Calculations on RuCu4Au4 (space group I4/mmm) with SevenNet-l3i5 (machine-learned potential) (remark: doubtful: it relaxed to a cell whose proportions differ from the given one's by over 8%) yield an elastic constant C44 of 38.98 GPa, a Poisson's ratio (Hill average) of 0.422, a longitudinal speed of sound in a polycrystal of 3.487 km/s, a transverse speed of sound in a polycrystal of 1.279 km/s and an elastic Debye temperature of 175.1 K. Calculations on ZnCd4O5 (space group I4) with HSE06 yield a calculated smallest direct gap of 2.152 eV. Measurements on Cd0.8Zn0.2O (alloy, Fm-3m) find an optical gap of 2.52 eV (film, Optical gap). With TASK, we obtain for SbNO2F6 (space group Cmmm) a calculated smallest direct gap of 4.647 eV. With PET-MAD-S 1.6 (machine-learned potential), we obtain for Sn3Ge5Si6 (space group Cm) a bulk modulus of 66 GPa. With GAM, we obtain for Al4Cu2Ta3 (space group C2/m) a density of states within about 0.2 eV of the Fermi level of 0.572 states/eV per atom. Calculations on Sn2TaTi3 (space group P-3m1) with r²SCAN yield an elastic constant C33 of 236.2 GPa, an elastic constant C44 of 53.40 GPa, a Poisson's ratio (Hill average) of 0.319, a longitudinal speed of sound in a polycrystal of 4.958 km/s, a transverse speed of sound in a polycrystal of 2.555 km/s and an elastic Debye temperature of 324.0 K. With r²SCAN, we obtain for In3MgIr (space group Pm-3m) (lattice fixed to that of CoMgIn3) a density of states within about 0.2 eV of the Fermi level of 0.397 states/eV per atom. Calculations on Ga2Ir2Mg (space group P4/mbm) (under 3 GPa) with WC yield a calculated band gap of 0.00 eV. With PBEsol, we obtain for Na2CsOCl (space group P4/mbm) (remark: doubtful) a hole mass (harmonic mean over directions) of 0.981 m_e. Calculations on Ga2ZnBa (space group Cmcm) with PET-OMAD-S (machine-learned potential) yield a lowest optical phonon at the zone centre (negative if imaginary) of 57.62 cm⁻¹. With PBEsol, we obtain for ZnInGaSe3Te (space group P1) (-1.2% uniaxial strain along [100]) a volume of 26.7 Å³ per atom. With TASK, we obtain for C12H6N2O2S2 (space group P2_1/c) (under 2 GPa) (remark: doubtful) a hole mass (harmonic mean over directions) of 6.063 m_e. With r2SCAN+rVV10, we obtain for C12H4I4O2S4 (space group P-1) a lattice constant a of 6.867 Å, a lattice constant b of 7.452 Å, a lattice constant c of 9.744 Å, a density of 3.139 g/cm³ and a mean distance to the nearest neighbour of 1.426 Å. In the lab, it shows a = 7.1, b = 7.729, c = 9.751 Å (single crystal, 300 K, synchrotron single-crystal X-ray diffraction, on the paper's own axes). Calculations on AlSc5B2N8 (space group P3m1) (under 3 GPa) with GLLB-SC yield a calculated band gap of 3.35 eV. With r²SCAN, we obtain for CsNO2 (space group P3121) a formation energy of -1.01 eV per atom. Experiment gives CsNO2 (Pm-3m) a formation enthalpy of -369.45 kJ/mol (298.15 K). Calculations on Ga4Pd2CoCa (space group R-3m) with SevenNet-0 (machine-learned potential) (remark: without LO-TO splitting) yield a highest zone-center phonon frequency of 180 cm⁻¹. With PBEsol, we obtain for SnAlLiSc (space group Pmmm) a volume of 18.6 Å³ per atom. With r2SCAN+D4, we obtain for C6Cl2N2S4 (space group P2_1/c) (under biaxial strain of -1.2% in the (001) plane) a calculated band gap of 0.85 eV. Calculations on AlPd6Hf (space group Amm2) with PBEsol yield a density of states within about 0.4 eV of the Fermi level of 0.506 states/eV per atom and an energy relative to the P4/mmm order of 10.29 meV/atom. Calculations on Ca5B3O9F (space group Cm) with r²SCAN (remark: doubtful) yield a hole mass (harmonic mean over directions) of 3.081 m_e. Calculations on Ti4B2SnPb (space group P2/m) (on the lattice of Ti4C2SnPb) with r²SCAN yield a mean distance to the nearest neighbour of 2.373 Å and a mean distance from the B site to its 6 nearest neighbours of 2.178 Å. With LAK, we obtain for YAP (AlYO3) (under biaxial strain of +1% in the (100) plane) a calculated band gap of 6.31 eV. With GW (G₀W₀@PBE), we obtain for AlInPAs (space group Pmm2) a calculated smallest direct gap of 1.671 eV. With HSE06, we obtain for HoSb2O4Cl (space group P4/mmm) a net magnetic moment of 0.50 μB per atom.